DFT results

[GGA-PBEsol] Ti3WC3N (R3m): DOS within ~0.2 eV of EF = 0.344 states/eV per atom
[PET-OMat-S (machine-learned potential)] GdPd2In (Immm): mean atomic volume = 20.1 Å3/atom [experiment: GdPd2In (Fm-3m): volume = 19.27 Å³/atom (diffraction)]
[EAM (force field)] MoSi2-type Au2Al (I4/mmm), -1% biaxial strain in the (001) plane: mean atomic volume = 17.4 Å3/atom
[PBEsol+SOC] EuLaZn3In (P3m1): DOS within ~0.2 eV of EF = 1.438 states/eV per atom, maximum spin magnetic moment on a single atom = 6.500 μ_B, highest atom-resolved orbital moment mL in absolute value = 0.418 μ_B
[SevenNet-0 (machine-learned potential)] Sr2BaGa (P4mm): G_Hill = 7.58 GPa, polycrystalline Young's modulus (Hill) = 19.96 GPa, C11 = 28.93 GPa, C12 = 10.54 GPa, C13 = 14.25 GPa, C33 = 28.06 GPa
[LDA] InScO2 (R-3m): mean atomic volume = 14.9 Å3/atom
[AK13] Ba4Hf3TiO12 (Amm2): calculated minimum direct band gap = 3.621 eV
[r²SCAN] Y2BiO2 (I4/mmm), uniaxial strain ε = +1.5% along [100] (remark: doubtful: the k-mesh, or the interpolation on it, may be too coarse): crystallographic density Dx = 6.864 g cm⁻³, shortest Y nearest-neighbour distance = 2.216 Å, mean strain normal to the load axis = -0.566 %
[HSE] V2Co3Ni (Cmmm): DOS within ~0.2 eV of EF = 0.661 states/eV per atom
[WC] tetragonal MnN, +2.4% isotropic strain within the (001) plane: DOS within ~0.4 eV of EF = 0.425 states/eV per atom, maximum spin magnetic moment on a single atom = 3.148 μ_B [experiment: unstrained MnN (θ, tetragonally distorted rocksalt, I4/mmm): ordered moment = 3.3 μB (for Mn, 298 K, neutron powder diffraction)]
[HSE] ZnSnSSe (P2/m): calculated bandgap = 0.00 eV
[GGA-PBEsol] Ba3AsCl3 (Pm-3m): mean atomic volume = 36.8 Å3/atom
[r²SCAN] FeIn2Si (P6_3/mmc) (remark: doubtful: it relaxed to a cell whose proportions differ from the given one's by over 8%): mean atomic volume = 19.7 Å3/atom
[MACE-MPA-0 (machine-learned potential)] Mo2RuNi (Cmmm): mean atomic volume = 14.0 Å3/atom
[r²SCAN] Ti2Ru3IrAl2 (P4/mmm): DOS within ~0.2 eV of EF = 0.281 states/eV per atom
[GGA-PBEsol] InGa3P3As (R3m), -0.5% biaxial strain in the (0001) plane: energy difference ΔE with respect to the unstrained lattice = 0.562 meV/atom, average in-plane normal stress (+ tensile, − compressive) = -0.825 GPa
[GGA-PBEsol] Sr2AgMg (Amm2): mean atomic volume = 33.9 Å3/atom
[rSCAN] ordered Rb0.5K2.5P (P3m1): calculated bandgap = 0.41 eV
[B1WC] BaAg2SnS4 (I222), uniaxial strain ε = -3.6% along [010]: calculated bandgap = 1.32 eV [experiment: unstrained BaAg2SnS4 (orthorhombic, I222): band gap = 1.77 eV (single crystal)]
[PET-OMAD-S (machine-learned potential)] ordered Hg0.25Zn0.75S (P-4m2): formation enthalpy = -0.66 eV per atom
[r²SCAN] ordered Mg0.5Zn0.5O (P-3m1), at 5 gigapascals: calculated minimum direct band gap = 2.729 eV [experiment: Mg0.5Zn0.5O (alloy, P63mc): band gap = 4.5 eV (film)]
[LDA] ordered Ge0.875Si0.125 (Cm), +2.25% shear, axes [100] and [010]: energy difference ΔE with respect to the unstrained lattice = 1.542 meV/atom, shear stress component = 0.992 GPa
[r2SCAN+D4] AgCd2GaTe4 (Pmn2_1): formation enthalpy = -0.42 eV per atom
[r²SCAN] Lu2Mn3NiGe4 (C222) (remark: doubtful): lowest optical-branch frequency at the BZ center (negative for an imaginary mode) = 74.58 cm⁻¹
[GGA-PBEsol] MoNbV4 (F-43m) (remark: without LO-TO splitting): maximum zone-center phonon frequency (no LO-TO splitting) = 411 cm⁻¹
[HSE] Cd3PbSTe3 (P3m1): calculated minimum direct band gap = 1.231 eV, harmonic mean of the directional hole effective masses = 0.380 mₑ
[r²SCAN] β-HgS (F-43m) (remark: without LO-TO splitting): maximum zone-center phonon frequency (no LO-TO splitting) = 158 cm⁻¹ [experiment: HgS (F-43m): highest zone-centre phonon = 177 cm⁻¹ (film, optical spectra)]
[PET-OMAD-S (machine-learned potential)] Sr2AsBr (R-3m), +1.2% isotropic strain within the (0001) plane: mean atomic volume = 32.4 Å3/atom
[HSE] TaFeIr2 (I-4m2) (remark: not the ground state): net magnetic moment μ = 0.87 μ_B/atom
[HSE] CsNbTeO6 (P312) (remark: doubtful: it includes the strain energy of another functional's geometry): formation enthalpy = -1.91 eV per atom
[vdW-DF-C09] L12 Pt3Sn (Pm-3m), +0.5% isotropic strain within the (111) plane: mean atomic volume = 16.4 Å3/atom [experiment: unstrained Pt3Sn (Pm-3m): volume = 16.00 Å³/atom (diffraction)]
[LDA] Hf2SnN (R-3m): DOS within ~0.2 eV of EF = 0.489 states/eV per atom, mean Fermi velocity ⟨vF⟩ = 5.896 10⁵ m/s